{"compound": "HgWO4", "space_group": "C2/c", "method": "r²SCAN", "remark": "doubtful: two programs disagree under PBEsol", "total (electronic + ionic) dielectric constant": 12.2}
{"compound": "Rb2PdO2", "space_group": "Immm", "method": "GGA-PBEsol", "total (electronic + ionic) dielectric constant": 9.9}
{"compound": "Ba4Sr2ZrO8", "space_group": "I4/mmm", "method": "GGA-PBEsol", "total (electronic + ionic) dielectric constant": 38.5}
{"compound": "Na2ScO6Cl", "space_group": "R-3", "method": "SOGGA", "remark": "doubtful", "total (electronic + ionic) dielectric constant": 33.3}
{"compound": "LaSbO4", "space_group": "I41/a", "method": "r²SCAN", "total (electronic + ionic) dielectric constant": 18.1}
{"compound": "Ag2PbO2", "space_group": "C2/c", "system": "+1.2% biaxial strain in the (010) plane", "method": "r²SCAN", "total (electronic + ionic) dielectric constant": 12.3}
{"compound": "PbSiTeO6", "space_group": "P312", "method": "r²SCAN", "total (electronic + ionic) dielectric constant": 16.8}
{"compound": "ScHfNbO6", "space_group": "P-31c", "method": "r²SCAN", "total (electronic + ionic) dielectric constant": 43.9}
{"compound": "CsNa2RhCl6", "space_group": "R-3", "method": "r²SCAN", "total (electronic + ionic) dielectric constant": 4.8}
{"compound": "BeAg2TiSe4", "space_group": "I-42m", "method": "r²SCAN", "remark": "doubtful", "total (electronic + ionic) dielectric constant": 12.2}
{"compound": "Cs2NaRhCl6", "space_group": "P-3m1", "method": "r²SCAN", "total (electronic + ionic) dielectric constant": 5.7}
{"compound": "ordered Cs0.5Rb0.5LiZnO2", "space_group": "C222", "system": "+1% strain applied along the [001] axis", "method": "r²SCAN+D3(BJ)-ATM", "total (electronic + ionic) dielectric constant": 12.3}
{"compound": "alpha-cristobalite GeO2", "system": "+1% isotropic strain within the (110) plane", "method": "r²SCAN+D3(BJ)-ATM", "total (electronic + ionic) dielectric constant": 5.4, "observed": "unstrained GeO2 (P42/mnm): static permittivity = 14.5 (single crystal, in the basal plane, infrared reflectance)"}
{"compound": "K4IBrCl2F4", "space_group": "Amm2", "system": "-1.5% biaxial strain in the (001) plane", "method": "r²SCAN", "total (electronic + ionic) dielectric constant": 6.9}
{"compound": "ordered RbLiCdSe0.5S1.5", "space_group": "C2", "method": "r²SCAN", "total (electronic + ionic) dielectric constant": 10.3}
{"compound": "Au2Al2Se3S", "space_group": "P1", "method": "GGA-PBEsol", "remark": "doubtful", "total (electronic + ionic) dielectric constant": 14.0}
{"compound": "CaZrO3", "space_group": "R-3", "method": "r²SCAN+D3(BJ)", "total (electronic + ionic) dielectric constant": 13.9, "observed": "CaZrO3 (orthorhombic perovskite, Pnma): static permittivity = 30"}
{"compound": "beta-BeO", "system": "+4.5% isotropic strain within the (110) plane", "method": "AM05", "total (electronic + ionic) dielectric constant": 7.8, "observed": "unstrained BeO (P63mc): static permittivity = 6.9 (ceramic, at 1 MHz)"}
{"compound": "BaSr2Pb3Se4S2", "space_group": "C2", "method": "GGA-PBEsol", "total (electronic + ionic) dielectric constant": 30.5}
{"compound": "ordered Ga0.2Al0.8P", "space_group": "I-4m2", "method": "GGA-PBEsol", "total (electronic + ionic) dielectric constant": 11.0}
{"compound": "CaCdAsH", "space_group": "P63mc", "system": "uniaxial ε_[11-20] = +1.5%, ε_⊥ = 0", "method": "GGA-PBEsol", "remark": "doubtful", "total (electronic + ionic) dielectric constant": 17.2}
{"compound": "AgGeNS", "space_group": "C2/c", "method": "r²SCAN", "remark": "doubtful", "total (electronic + ionic) dielectric constant": 8.5}
{"compound": "In2Ga3P4As", "space_group": "Imm2", "method": "GGA-PBEsol", "remark": "doubtful", "total (electronic + ionic) dielectric constant": 14.2}
{"compound": "BSb", "space_group": "P42/mnm", "method": "GGA-PBEsol", "remark": "doubtful", "total (electronic + ionic) dielectric constant": 11.5}
{"compound": "Ba2AlNbO6", "space_group": "Fm-3m", "system": "+1.2% strain applied along the [111] axis", "method": "GGA-PBEsol", "total (electronic + ionic) dielectric constant": 27.7}
{"compound": "NaGaSnS4", "space_group": "I-4", "method": "r²SCAN", "total (electronic + ionic) dielectric constant": 7.6}
{"compound": "ZnMoN2", "space_group": "P63/mmc", "method": "GGA-PBEsol", "total (electronic + ionic) dielectric constant": 33.0}
{"compound": "monoclinic wolframite ScNbO4", "system": "-2% strain applied along the [001] axis", "method": "r²SCAN", "total (electronic + ionic) dielectric constant": 23.9}
{"compound": "AuSiAs", "space_group": "R3m", "method": "r²SCAN", "total (electronic + ionic) dielectric constant": 11.8}
{"compound": "Ba3Be3AsP2H3", "space_group": "R3", "method": "r²SCAN", "total (electronic + ionic) dielectric constant": 14.2}
{"compound": "Ca4H6BrCl", "space_group": "C2/m", "system": "+1.5% biaxial strain in the (010) plane", "method": "r²SCAN+D3(BJ)", "total (electronic + ionic) dielectric constant": 13.2}
{"compound": "Zn5CdTe6", "space_group": "P31m", "method": "r²SCAN", "total (electronic + ionic) dielectric constant": 10.3}